Simulation summary

B3LYP gives Ga2AlInS6 (Cm, no. 8) a calculated band gap of 2.3 eV.
DFT (PBE) predicts that a nanosheet of Pd5AlI2 (uniaxially strained in-plane by +1.5%, normal to a shortest lattice vector) has a calculated band gap of 0.0 eV.
DFT (PBEsol) predicts that Hf2Ti3SiCN3 (Imm2, no. 44) (under 4.5 GPa) has a calculated band gap of 0.0 eV.
DFT (PBE) predicts that W3Nb3Al2C4 (P3m1, no. 156) (lattice fixed to that of Ti3Nb3Al2C4) has a calculated band gap of 0.0 eV.
PBE0 predicts that InAl2BN4 (Pm, no. 6) has a calculated band gap of 3.9 eV.
WC+SOC predicts that Ru2CuAl6 (C2/m, no. 12) ([010]–[100] shear strain: +4.5%) has a calculated band gap of 0.0 eV.
LAK predicts that Sn3Ge2C9 (R3m, no. 160) has a calculated band gap of 0.0 eV.
HSE06@PBE gives Mo2SeS3 (P3m1, no. 156) (+1.6% (0001) biaxial strain) a calculated band gap of 1.0 eV. Experiment gives Mo2SeS3 (alloy, P63/mmc) an optical gap of 1.79 eV (1 layer, photoluminescence).
DFT-LDA gives TaSbO5 (Pmma, no. 51) (under 8 GPa) (remark: doubtful: the gap is so narrow that the bands may be crossed or inverted) a calculated band gap of 0.1 eV.
DFT (PBE) predicts that GeSb2S4 (I-4m2) (at 1.5 GPa) has a calculated band gap of 0.0 eV.
HSE06 hybrid DFT gives YScIn2N4 (Cm, no. 8) ([001]–[010] shear strain: +4.5%) a calculated band gap of 2.1 eV.
PBE0 gives InGaAl2N4 (P-42m, no. 111) (+0.5% (001) biaxial strain) a calculated band gap of 3.8 eV.
DFT-LDA gives Ti3CN2 (P-3m1, no. 164) ([0001]–[11-20] shear strain: +4.5%) a calculated band gap of 0.0 eV.
PBE0@PBE gives Ag2Na2Cl3Br (Pmm2, no. 25) a calculated band gap of 4.4 eV.
PBE+D3 gives BaCaF4 (R-3m, no. 166) (-0.75% (11-20) biaxial strain) a calculated band gap of 6.6 eV.
HSEsol gives NaNbO3 (R3c) a calculated band gap of 4.1 eV. As measured, NaNbO3 (Pbcm) has a band gap of 3.4 eV (approximate typical value).
optB88-vdW gives CaSn2ZnS4 (P4mm) (at 2 GPa) a calculated band gap of 0.0 eV.
PBEsol0 gives SnSi7 (Amm2, no. 38) (+2% biaxial strain in (001), no Poisson relaxation) a calculated band gap of 1.5 eV.
DFT-LDA predicts that CdZn4S5 (R3m, no. 160) (-1.2% (0001) biaxial strain) has a calculated band gap of 1.4 eV. Measurements on CdZn4S5 (alloy, F-43m) find a band gap of 3.25 eV (film, 190 nm, optical absorption).
HSE06@PBE predicts that Ba2LaNbS6 (C2/m, no. 12) (+0.8% (001) biaxial strain) (remark: doubtful: the step to a band edge, which was taken from another method's bands, may not hold here) has a calculated band gap of 1.8 eV.
DFT (PBEsol) predicts that Pb3ZrO5 (I4/mcm) (on the lattice of Pb3TiO5) has a calculated band gap of 1.8 eV.
optB88-vdW predicts that CuBiS2 (Pnma, no. 62) has a calculated band gap of 0.5 eV. When CuBiS2 (Pnma) is measured, the band gap is 1.65 eV.
revTPSS predicts that β-brass (CuZn) (Pm-3m) (-2.4% biaxial strain in the (110) plane) has a calculated band gap of 0.0 eV. When unstrained CuZn (Pm-3m) is measured, the band gap is 0 eV (metallic, no gap).
SCAN gives CoNi2CuAl4 (Pmmm, no. 47) a calculated band gap of 0.0 eV.